Computed values

According to DFT (r2SCAN), chalcopyrite LGSe has a calculated Eg of 2.7 eV. In the lab, it shows a band gap of 3.4 eV (powder, optical band gap). According to vdW-DF-cx, tetragonal Ti2FeIr2CuGa2 (No. 115) has an electronic DOS in a window of about ±0.2 eV centered on the Fermi energy of 0.499 states/eV per atom, a spin polarization near the Fermi level of 23.19 % and a maximum site-projected spin moment of 1.115 Bohr magnetons. According to vdW-DF-cx, B2 IrAl (Pm-3m) (at 12 GPa) has an electronic DOS in a window of about ±0.2 eV centered on the Fermi energy of 0.273 states/eV per atom and an average vF of 4.485 10⁵ m/s. At the r2SCAN+rVV10 level, monoclinic Ni2CuTe6 (No. 12) shows an atomic volume of 23 Å³ per atom.